Calculated properties

Within WC, TaAu (space group Cmmm) is found to have a DOS within ~0.4 eV of EF of 0.757 states/eV per atom.
double half-Heusler Ti2Ni2InSb was studied in DFT-PBEsol, where its incompressibility equals 137 GPa.
NaSbW2O8 (space group I-4, #82) was studied in hybrid DFT (HSE06), where its lowest zone-centre optic mode frequency (negative when imaginary) equals -128.8 cm^-1.
Within DFT (r2SCAN), tetragonal GeS2 (space group I-42d, #122) is found to have an atomic volume of 24 Å³/atom. Experiment gives it a volume of 22.88 Å³/atom (diffraction).
Within DFT (r2SCAN), HgZnSSe (space group R3m, #160) is found to have a computed Eg (direct) of 0.607 eV.
Within DFT (r2SCAN), RbCdIrBr4Cl2 (space group C2, #5) (biaxial ε∥ = +1.2%, (100) plane) is found to have a computed Eg (direct) of 2.303 eV.
Within hybrid DFT (HSE06), SnPbGe4S2Te4 (space group Cm, #8) is found to have a computed energy band gap of 0.7 eV.
Within DFT (r2SCAN), Ga2BiSbO8 (space group Cmmm, #65) is found to have an enthalpy of formation of -1.6 eV atom⁻¹.
Ga2BNP2 (space group Cm) was studied in hybrid DFT (HSE06), where its enthalpy of formation equals -0.4 eV atom⁻¹.
Al2Te3 (space group Cc, #9) (under 2 GPa pressure) was studied in DFT (r2SCAN) (remark: without LO-TO splitting), where its highest Γ-point phonon frequency equals 370 cm^-1.
YTiRuAg (space group P4mm) was studied in PET-MAD-S 1.6 (machine-learned potential), where its incompressibility equals 99 GPa.
zinc-blende CdSe (space group F-43m) (-1.5% biaxial strain in the (111) plane) was studied in bond-order (force field), where its E_strain equals 3.947 meV atom⁻¹ and its direction-averaged in-plane stress σip (positive for tension) equals -1.575 GPa.
Within mBEEF, Ac2NSeI (space group C2/m, #12) is found to have a conduction-band effective mass of 0.45 m_e.
CaHfTiPt2 (space group I-4m2, #119) was studied in DFT-PBEsol, where its enthalpy of formation equals -0.8 eV atom⁻¹.
Within MS2, TeS2 (space group R-3m) (+3.6% uniaxial strain along [11-20]) (remark: doubtful: the gap is so narrow that the bands may be crossed or inverted) is found to have a computed energy band gap of 0.1 eV.
SrNb2Au2 (space group I4/mmm, #139) was studied in hybrid DFT (HSE06), where its DOS within ~0.2 eV of EF equals 0.821 states/eV per atom.
Hf2Zr3Zn (space group P4/mmm, #123) was studied in DFT (r2SCAN), where its enthalpy of formation equals -0.1 eV atom⁻¹.
Within PBEsol+DMFT, WNi3 (space group Pm-3m, #221) is found to have a maximum PM-phase persistent d-shell moment of 0.147 μ_B, a largest equal-time local magnetic moment of any d shell of 1.067 μ_B and a quasiparticle mass renormalization of 1.217.
Within r2SCAN+rVV10, V6IrAu (space group Pm-3, #200) is found to have a DOS within ~0.2 eV of EF of 1.084 states/eV per atom.
N3Cl (space group Cmc21, #36) was studied in HISS, where its computed Eg (direct) equals 4.637 eV.
ReNi8 (space group I4/mmm) was studied in AM05, where its DOS within ~0.2 eV of EF equals 1.250 states/eV per atom.
Within SevenNet-l3i5 (machine-learned potential), Lu2Ni2Ga (space group Immm, #71) is found to have an isotropic shear modulus μ (Hill approximation) of 27.23 GPa, a polycrystalline Young's modulus (Hill) of 75.01 GPa, a ν_VRH of 0.377, a longitudinal wave speed cL in a polycrystal of 3.700 km/s, an isotropic aggregate VS of 1.642 km/s and a Debye temperature derived from elastic moduli of 211.9 K.
In2BAs2Sb (space group Imm2, #44) was studied in PET-OMat-S+D3(BJ) (machine-learned potential), where its enthalpy of formation equals 0.1 eV atom⁻¹.
NbRuPtAl (space group I-4m2, #119) was studied in hybrid DFT (HSE06), where its lowest zone-centre optic mode frequency (negative when imaginary) equals 131.1 cm^-1.